crystal, space group, system, theory, remark, result, experimental value
YPtZn, I4mm, -, DFT (PBEsol), -, density of states within about 0.2 eV of the Fermi level 0.446 states/eV per atom; mean Fermi velocity 5.252 10⁵ m/s; shear modulus (Hill average) 29.59 GPa; Young's modulus (Hill average) 81.64 GPa; elastic constant C11 135.4 GPa; elastic constant C12 94.42 GPa, -
FeB-type zirconium monosilicide(100) surface, -, 10.4 Å film, r2SCAN meta-GGA, -, density of states within about 0.2 eV of the Fermi level 0.493 states/eV per atom, -
Fe₃Co(010) surface, Immm, 5.9 Å film, DFT (PBEsol), -, density of states within about 0.2 eV of the Fermi level 0.872 states/eV per atom; spin polarisation near the Fermi level -52.05 %; largest spin moment on one atom 2.671 μB, -
NbSn₂(010) surface, Fddd, 9.8 Å film, DFT (PBE), -, density of states within about 0.2 eV of the Fermi level 0.654 states/eV per atom, -
PdAsSe(110) surface, P2₁3, 4.3 Å film, DFT (PBEsol), -, density of states within about 0.2 eV of the Fermi level 0.288 states/eV per atom, -
CsCl-type iron rhodium, -, -, r2SCAN meta-GGA, -, density of states within about 0.2 eV of the Fermi level 0.768 states/eV per atom; mean Fermi velocity 3.372 10⁵ m/s; spin polarisation near the Fermi level -80.32 %; largest spin moment on one atom 3.353 μB, "ordered moment = 3 μB (CsCl structure, for Fe, neutron scattering)"
B2 ruthenium aluminide(110) surface, -, 6.3 Å film, DFT-LDA, -, density of states within about 0.2 eV of the Fermi level 0.902 states/eV per atom, -
CoNi₄Si₁₀(100) surface, C2/m, 11.0 Å film, vdW-DF2, -, density of states within about 0.2 eV of the Fermi level 0.377 states/eV per atom, -
CoPtSi2, -, "(010) film, about 12 Å thick (on the ordered crystal's own axes), with Pd for the outermost Pt", DFT (PBEsol), -, density of states within about 0.2 eV of the Fermi level 0.294 states/eV per atom, -
TiSnSe₄, Pmn2₁, "two-dimensional crystal, 2 layers", optB88-vdW, -, density of states within about 0.2 eV of the Fermi level 0.302 states/eV per atom, -
EuIn2Bi2, P-3m1, "(10-10) surface, 9.2 Å film", DFT (PBEsol), doubtful, density of states within about 0.2 eV of the Fermi level 0.710 states/eV per atom; spin polarisation near the Fermi level 44.60 %, -
Ni3Sn2, Pnma, "(001) surface, 8.2 Å film", r2SCAN meta-GGA, -, density of states within about 0.2 eV of the Fermi level 0.678 states/eV per atom, -
AuCuBi, P4/nmm, -, DFT (PBE), -, density of states within about 0.2 eV of the Fermi level 0.374 states/eV per atom, -
NbCo₂Al, P4/mmm, -, r2SCAN meta-GGA, -, density of states within about 0.2 eV of the Fermi level 0.672 states/eV per atom; mean Fermi velocity 4.229 10⁵ m/s, -
Si₅C, P3m1, -, DFT (PBE), -, density of states within about 0.2 eV of the Fermi level 0.097 states/eV per atom, -
rutile-type iridium oxide, -, -, DFT (PBE), -, density of states within about 0.2 eV of the Fermi level 0.481 states/eV per atom, -
HfPtGe₂(010) surface, Pmn2₁, 11.7 Å film, DFT-LDA, -, density of states within about 0.2 eV of the Fermi level 0.558 states/eV per atom, -
fcc copper(111) surface, -, 16.4 Å film, BLYP, -, density of states within about 0.2 eV of the Fermi level 0.303 states/eV per atom, -
vanadium dioxide, -, "(100) slab, about 11 Å thick", DFT (PBE), -, density of states within about 0.2 eV of the Fermi level 0.651 states/eV per atom, -
SbVS₄, P2/m, -, SCAN, doubtful, density of states within about 0.2 eV of the Fermi level 0.356 states/eV per atom, -
NiSi2, Fm-3m, "(110) surface, 5.8 Å film", r2SCAN meta-GGA, -, density of states within about 0.2 eV of the Fermi level 0.373 states/eV per atom, -
YRu₂Si₂, I4/mmm, -, DFT (PBEsol), -, density of states within about 0.2 eV of the Fermi level 0.507 states/eV per atom, -
omega-phase titanium(0001) surface, -, 10.3 Å film, DFT (PBEsol), -, density of states within about 0.2 eV of the Fermi level 1.339 states/eV per atom, -
TiMoGe2Si2, C2, "(100) surface, 8.4 Å film", vdW-DF-cx, -, density of states within about 0.2 eV of the Fermi level 0.541 states/eV per atom, -